First-principles data

HfO2 (Pca21); HSE06@PBE; calculated widest band gap in the vicinity of the Fermi level 6.213 eV; calculated E_LUMO − E_HOMO 6.213 eV; vs measured: HfO2 (phase not stated): band gap 5.68 eV
hexagonal WSiC2 (P63mc), (11-20) face, slab thickness = 6.2 Å; PBEsol; ⟨dNN⟩ 1.887 Å; separation of the film's two opposite outermost atomic planes 4.760 Å; separation of the closest pair of atoms 1.805 Å
Hf2ZrS6, two-dimensional structure; HSE06@PBE; ionization potential 6.87 eV
monoclinic Ta2TiVSi8 (Cm); RPBE; electronic DOS in a window of about ±0.4 eV centered on the Fermi energy 0.469 states/eV per atom
monoclinic Ta6Mo (C2/m), (001) face, slab thickness = 7.2 Å; PBE (remark: doubtful: it includes the strain energy of another functional's geometry); surface energy per unit area 2.85 J/m^2
ZrSn3S8 (C2/m), Sb substituting for S (site 3 of 4), 12.5% Sb; rev-vdW-DF2 (remark: doubtful); net spin magnetization integrated over the cell 0.197 Bohr magnetons; largest atomic spin magnetic moment 0.027 Bohr magnetons
orthorhombic Cd2GaTaP4 (Pmm2), substitutional Ge impurity at the Ga site (GeGa), substitution level 1/4; LDA (remark: doubtful: it includes the strain energy of another functional's geometry); substitutional energy 0.62 eV
beta-Si3N4 (P63/m); revPBE+D3; cell volume per atom 10.6 Å³/atom; vs measured: volume 10.42 Å³/atom (diffraction)
orthorhombic Ba2ScTaO6 (Amm2), substitutional P impurity at the O site (PO) (next to 2 Ta), substitution level 1/18; SevenNet-0 (machine-learned potential); substitutional energy 5.82 eV
MoSeTe (P-3m1), sheet, 1 layer; PBE+D3(BJ); cleaving energy 0.58 J/m^2
2H-tungsten ditelluride, two-dimensional structure, 1 monolayer; LDA; electron affinity (EA) 3.71 eV
sinoite (disilicon dinitride oxide), substitutional Ga impurity at the Si site (GaSi), 8.33% Ga substitution; PBEsol; lattice parameter along the a axis 9.015 Å; unit cell dimension b 5.552 Å; c-axis lattice parameter 4.914 Å; mean dopant–neighbour distance over the 4 closest atoms 1.867 Å; relative change in volume per atom 2.469 %
zinc silicate phase II, neutral missing Si atom (VSi), 28-site supercell, all Δμ = 0 relative to the elemental phases; LDA (remark: doubtful: it includes the strain energy of another functional's geometry); formation energy E_f 15.21 eV
Ru2Pt (Immm), (010) surface, 9.6 Å film; r²SCAN; electronic DOS in a window of about ±0.2 eV centered on the Fermi energy 1.156 states/eV per atom
monoclinic Hf4AgZnAl6 (C2/m); PBEsol; lattice parameter along the a axis 8.957 Å; unit cell dimension b 5.272 Å; c-axis lattice parameter 9.137 Å; volumetric mass density 8.584 g/cm3; ⟨dNN⟩ 2.744 Å; β (conventional cell) 109.8 deg
tetragonal Cu2AgTaSe4 (P-42m); PBE; direction-averaged hole mass mh (harmonic mean) 0.627 m_0
IrMoO5 (Amm2); PBE; cell volume per atom 13.3 Å³/atom
cubic V3Al (Pm-3n), substitutional Ga impurity at the Al site (Ga_Al), 25% Ga substitution; r²SCAN; largest atomic spin magnetic moment 0.500 Bohr magnetons
orthorhombic PbAl2O4 (lead aluminate) (Ama2); SevenNet-l3i5 (machine-learned potential); cell volume per atom 14.7 Å³/atom; vs measured: volume 14.14 Å³/atom (diffraction)
cubic Fe3Si (triiron silicide) (Fm-3m), (110) face, slab thickness = 7.9 Å; PBEsol; electronic DOS in a window of about ±0.2 eV centered on the Fermi energy 0.936 states/eV per atom; near-EF spin polarization -35.04 %; largest atomic spin magnetic moment 2.628 Bohr magnetons
monoclinic KRb5F6 (C2/m); HSEsol; calculated band-gap energy 7.66 eV
rhombohedral ordered Hf0.5Zr0.5Se2 (R-3m), (11-20) face, slab thickness = 7.4 Å; PBEsol (remark: doubtful); electronic DOS in a window of about ±0.2 eV centered on the Fermi energy 0.259 states/eV per atom
antiperovskite Y3TlC (Pm-3m); optB88-vdW; calculated band-gap energy 0.00 eV
Al4GeO8 (C2/m); PBEsol; lattice parameter along the a axis 11.73 Å; unit cell dimension b 2.924 Å; c-axis lattice parameter 9.162 Å; volumetric mass density 3.953 g/cm3; ⟨dNN⟩ 1.801 Å; β (conventional cell) 124.4 deg; vs measured: Al4GeO8 (phase not stated): density 3.63 g/cm³
CoAl3 (Pm-3m), (111) surface, 13.0 Å film; PBE (remark: doubtful: it includes the strain energy of another functional's geometry); surface energy per unit area 0.75 J/m^2
Ge5SiAsP5, two-dimensional structure; LDA (remark: doubtful); electron affinity (EA) 4.46 eV
orthorhombic FeS (iron(II) sulfide) (Pnma), (001) face, slab thickness = 5.6 Å; WC (remark: doubtful); electron work function 5.24 eV
orthorhombic TaWMoN3 (Pmn21), neutral missing Mo atom (VMo), supercell of 24 atoms; PBEsol; electronic DOS in a window of about ±0.4 eV centered on the Fermi energy 0.261 states/eV per atom
wurtzite gallium arsenide (P63mc); PBEsol; Voigt–Reuss–Hill shear modulus 41.02 GPa; VRH Young's modulus 103.2 GPa; C11 131.3 GPa; C12 47.23 GPa; C13 32.06 GPa; C33 152.5 GPa; vs measured: GaAs (F-43m): Young's modulus 124 GPa; GaAs (phase not stated): shear modulus 46.6 GPa (isotropic average)
monoclinic ordered SnGe1.5Si0.5N4 (C2), neutral missing Ge atom (VGe) (site 1 of 2), supercell of 28 atoms; PBE; net spin magnetization integrated over the cell 4.001 Bohr magnetons
ordered GaSe0.5S0.5, two-dimensional structure; HSE06; calculated band-gap energy 2.97 eV
NbW3S4Se4, two-dimensional structure; PBEsol; electron work function 5.55 eV